DFT results

According to r²SCAN, Cu6NiS7 (R3) has an E_f of -0.30 eV atom⁻¹.
According to PBEsol, harmonic, LaNi3Si2 (No. 191) (element: La) has a lowest Γ-point optical phonon frequency (PBEsol, negative if imaginary) of 28 1/cm, a GGA-PBEsol frequency of the top Gamma-point phonon excluding the LO shift of 359 1/cm, a lowest cell-doubling zone-boundary phonon frequency from PBEsol (imaginary frequencies given as negative) of -32 1/cm, a most negative phonon frequency (PBEsol, 0 if no imaginary modes) of -32 1/cm and an upper edge of the PBEsol phonon spectrum of 388 1/cm.
According to r2SCAN+U, RbCr2F6 (P2/m) has an average volume per atom of 14.4 Å³ per atom.
At the GGA-PBE level, Zr3Ir (No. 223) shows a magnetic moment per atom of 0.00 μ_B/atom.
At the r²SCAN level, Li4SmHgTl4 (No. 83) (remark: 4f levels left out) shows a calculated Eg of 0.00 eV.
According to r²SCAN, scacchite (manganous chloride) has a ρ_calc of 2.92 g/cc, a decomposition energy (negative if stable) of -344 meV atom⁻¹ and an atomization energy per atom of 3.56 eV atom⁻¹. In experiments on it, the density is 2.977 g/cm³ (scacchite, 298 K, specific gravity) and the cohesive energy is 240.4 kcal/mol, or 3.475 eV per atom.
According to r2SCAN+rVV10, Cs2PtBi2 (No. 63) has an E_f of -0.34 eV atom⁻¹.
According to r2SCAN+U, Fe3Cr7O16 (No. 1) has an E_f of -2.09 eV atom⁻¹.
According to r2SCAN+U+rVV10, Fe3(HPO4)(H2PO4)(OH)6 (No. 8) has a ρ_calc of 2.99 g/cc.
According to r2SCAN+U, Ca2Cu3Mn3O12 (No. 2) has a ρ_calc of 4.42 g/cc and a decomposition energy (negative if stable) of 67 meV atom⁻¹.
According to r²SCAN, ScFe4Si8 (I4/mmm) (remark: the magnetic order is undecided) has a maximum local magnetic moment of 0.43 Bohr magnetons, a saturation magnetization of 0.00 T, a Fermi-level spin polarization magnitude of 0.0 % and an energy change from FM to the most stable non-FM ordering of -1 meV per magnetic atom.
At the r²SCAN level, SrAg2O4 (No. 88) shows a calculated smallest valence-to-conduction band separation at the same k-point of 1.40 eV.
According to r2SCAN+rVV10, TaOF3 (I4/m) has a calculated smallest valence-to-conduction band separation at the same k-point of 4.75 eV.
According to r²SCAN, calcium magnesium silicide (No. 189) (NM calculation) has a calculated Eg of 0.12 eV. Experimentally, CaMgSi (Pnma) has a band gap of 0.26 eV (photoemission).
According to r²SCAN, BaTiF5 (No. 74) has a ρ_calc of 4.23 g/cc, a decomposition energy (negative if stable) of 59 meV atom⁻¹ and an atomization energy per atom of 5.41 eV atom⁻¹.
According to r²SCAN, TiTaFe3Si (No. 186) has an average volume per atom of 12.9 Å³ per atom.
At the r²SCAN level, CaPt (No. 63) shows a calculated Eg of 0.00 eV.
At the r2SCAN+rVV10 level, KNi2P2 (No. 12) shows a magnetic moment per atom of 0.00 μ_B/atom.
At the r2SCAN+U level, Mn3Ti5O12 (No. 1) shows a ρ_calc of 4.58 g/cc and a decomposition energy (negative if stable) of 31 meV atom⁻¹.
At the PBEsol+DMFT at 600 K with a fixed double counting level, NiZr3S6 (No. 148) (double counting: fixed, kelvin: 600) shows a percentage of magnetic-ion-derived states at the poorer edge of the DMFT gap Eg, reported as 0 if Eg is zero or set by a wide band of 0.0 %.
According to HSE, KSi2N3 (No. 15) has a calculated smallest valence-to-conduction band separation at the same k-point of 5.27 eV.
According to r²SCAN, CoBC4N4 (No. 15) has a high-frequency dielectric constant ε∞ of 9.06, a lowest Γ-point optical vibrational wavenumber of 90 1/cm and a highest Γ-point phonon frequency including LO–TO splitting of 2259 1/cm.
According to r2SCAN+U, manganous fluoride (No. 162) has an average volume per atom of 12.9 Å³ per atom. Experimentally, MnF2 (P42/mnm) has a volume of 13.10 Å³/atom (diffraction).
According to r2SCAN+D4, antimony(V) chloride (No. 12) has a ρ_calc of 2.95 g/cc and a decomposition energy (negative if stable) of 5 meV atom⁻¹.